{"compound": "Be12Ta", "space_group": "I4/mmm, tetragonal", "method": "DFT (PBEsol)", "volume [Å³/atom]": 9}
{"compound": "Pb2Sn3HgTe6", "space_group": "C2/m, monoclinic", "method": "PET-OMAD-S (machine-learned potential)", "volume [Å³/atom]": 31}
{"compound": "Cd5Mg2Te7", "space_group": "R3m, rhombohedral", "method": "DFT (r2SCAN)", "volume [Å³/atom]": 35}
{"compound": "Ag2ZnSiSSe3", "space_group": "Cm, monoclinic", "method": "DFT (r2SCAN)", "volume [Å³/atom]": 23}
{"compound": "CsInMo2O8", "space_group": "P-3m1, trigonal", "system": "uniaxially strained by +2.4% along [11-20]", "method": "DFT (PBEsol)", "volume [Å³/atom]": 20}
{"compound": "Os4FeGa5", "space_group": "P4/mmm, tetragonal", "system": "biaxially strained by -0.8% in the (110) plane", "method": "DFT (PBEsol)", "volume [Å³/atom]": 13}
{"compound": "Zn4ScAlO7", "space_group": "P6_3/mmc, hexagonal", "method": "rigid-ion Morse (force field)", "volume [Å³/atom]": 11}
{"compound": "TaNbN2", "space_group": "Cm, monoclinic", "system": "external pressure of 12 GPa", "method": "DFT (r2SCAN)", "volume [Å³/atom]": 12}
{"compound": "Ag3Te6BrCl2", "space_group": "P1, triclinic", "system": "external pressure of 1.5 GPa", "method": "MACE-MPA-0 (machine-learned potential)", "remark": "doubtful", "volume [Å³/atom]": 29}
{"compound": "HfZrV6Ge4", "space_group": "Amm2, orthorhombic", "method": "DFT (r2SCAN)", "volume [Å³/atom]": 15}
{"compound": "RbLaO2", "space_group": "R-3m, rhombohedral", "method": "optB88-vdW", "volume [Å³/atom]": 20, "measured": "volume = 19.82 Å³/atom (diffraction)"}
{"compound": "V11Co", "space_group": "Immm, orthorhombic", "system": "uniaxially strained by +1.2% along [001]", "method": "DFT (PBEsol)", "volume [Å³/atom]": 13}
{"compound": "KInP2S7", "space_group": "C2, monoclinic", "system": "external pressure of 1 GPa", "method": "DFT (LDA)", "volume [Å³/atom]": 22, "measured": "KInP2S7 (C2) at ambient pressure: volume = 24.74 Å³/atom (diffraction)"}
{"compound": "Cd2FeHgTe4", "space_group": "Pmm2, orthorhombic", "system": "uniaxially strained by +2.25% along [010]", "method": "HISS", "volume [Å³/atom]": 34}
{"compound": "RuAu4Cu3", "space_group": "Pmmm", "method": "DFT (r2SCAN)", "volume [Å³/atom]": 15}
{"compound": "CoPd", "space_group": "Pmma, orthorhombic", "system": "biaxially strained by -3% in the (001) plane", "method": "DFT (LDA)", "volume [Å³/atom]": 12}